Computed values

Ca3CrN3 [Cmcm]
functional: GGA-PBEsol
crystal density: 3.388 g cm⁻³
mean NN distance: 2.029 Å
unit-cell edge length a: 8.311 Å
unit-cell parameter b: 10.12 Å
lattice parameter c: 4.996 Å
mean distance d_avg of the 3 nearest atoms from the Cr site: 1.762 Å
measured: a = 8.503, b = 10.284, c = 5.032 Å (diffraction, on the paper's own axes)